When CaF2-type PtGa2 is calculated with LAK, the mean atomic volume is 18.0 Å^3/atom. Measurements on PtGa2 (Fm-3m) find a volume of 17.21 Å³/atom (diffraction). We ran DFT-PBEsol on trigonal W4Al2CN in P-3m1, no. 164 and found that its mean atomic volume is 12.8 Å^3/atom. When tetragonal ordered Cd0.75Hg0.25S in P-4m2, no. 115 is calculated with DFT-PBEsol, the mean atomic volume is 25.0 Å^3/atom. We ran DFT-PBEsol on L12 ScAl3 in Pm-3m and found that its mean atomic volume is 16.9 Å^3/atom. When NbSiAs in P4/nmm is calculated with PET-OMat-S (machine-learned potential), the mean atomic volume is 16.4 Å^3/atom. Experimentally, NbSiAs (P4/nmm) has a volume of 16.04 Å³/atom (diffraction). When tetragonal ordered Ta0.5Nb0.5N in P4/mmm, no. 123 is calculated with DFT-r2SCAN, the mean atomic volume is 10.7 Å^3/atom. When Bi2O2Se in I4/mmm (+0.75% biaxial strain in the (001) plane) is calculated with DFT-PBEsol, the mean atomic volume is 18.4 Å^3/atom. In the lab, unstrained Bi2O2Se (I4/mmm) shows a volume of 18.49 Å³/atom (diffraction). When cubic calcium difluoride in Fm-3m, no. 225 is calculated with PET-OMat-S (machine-learned potential), the mean atomic volume is 14.0 Å^3/atom. As measured, CaF2 (Fm-3m) has a volume of 13.59 Å³/atom (diffraction). We ran DFT-PBEsol on SrZn5 in P6/mmm and found that its mean atomic volume is 17.7 Å^3/atom. In experiments on SrZn5 (Pnma), the volume is 19.59 Å³/atom (diffraction). When antifluorite dipotassium telluride (pressurized to 3 GPa) is calculated with PET-OMat-S (machine-learned potential), the mean atomic volume is 39.6 Å^3/atom. Experimentally, K2Te (Fm-3m) at ambient pressure has a volume of 46.50 Å³/atom (diffraction). When cubic caesium auride in Pm-3m, no. 221 (+0.5% (001) biaxial strain) is calculated with PET-OMat-S (machine-learned potential), the mean atomic volume is 42.1 Å^3/atom. Measurements on unstrained CsAu (Pm-3m) find a volume of 38.71 Å³/atom (diffraction). We ran DFT-PBEsol on tetragonal yttrium nickel borocarbide in I4/mmm, no. 139 and found that its mean atomic volume is 10.6 Å^3/atom.